Computed values

Within GGA-PBEsol, HgZnSe2 (P3m1) (+0.5% biaxial strain in the (0001) plane) is found to have an energy relative to the unstrained cell of 0.309 meV/atom and a mean in-plane stress, positive in tension of 0.451 GPa.
Within GGA-PBE, ZrPbS3 (Pnma, orthorhombic) (-3.6% biaxial strain in the (010) plane) is found to have a volume of 23.6 Å³ per atom. As measured, unstrained ZrPbS3 (Pnma) has a volume of 23.63 Å³/atom (diffraction).
Within r²SCAN, I2O5 (P21/c) (-3% biaxial strain in the (010) plane) is found to have a volume of 15.1 Å³ per atom.
Sc3YAs4 (R-3m, rhombohedral) was studied in PET-OMAD-S (machine-learned potential) (remark: without LO-TO splitting), where its top optical phonon equals 278 cm⁻¹.
MoWSb2Cl2 (P-6m2, hexagonal) was studied in GGA-PBE, where its density of states within about 0.2 eV of the Fermi level equals 0.855 states/eV per atom.
NbTaLi2S6 (R3, rhombohedral) was studied in SevenNet-0 (machine-learned potential), where its volume equals 20.0 Å³ per atom.
Rh2SrP2 (I4/mmm, tetragonal) was studied in MS2, where its volume equals 18.3 Å³ per atom.
Zn3Hg2S4Se (Imm2, orthorhombic) was studied in GGA-PBEsol, where its volume equals 22.2 Å³ per atom.
Within GGA-PBEsol, HfZr3O8 (C2/c) is found to have a volume of 11.0 Å³ per atom.
Within PW91, AlCuTi2 (Pmmm, orthorhombic) (+3% shear strain between [001] and [100]) is found to have a density of states within about 0.2 eV of the Fermi level of 1.016 states/eV per atom.
Within GGA-PBEsol, Si5CGe4 (R3m, rhombohedral) is found to have a calculated band gap of 0.00 eV.
Ag4Na4SeSTe2 (I4mm, tetragonal) (+1.2% biaxial strain in the (001) plane) was studied in r²SCAN, where its volume equals 23.4 Å³ per atom.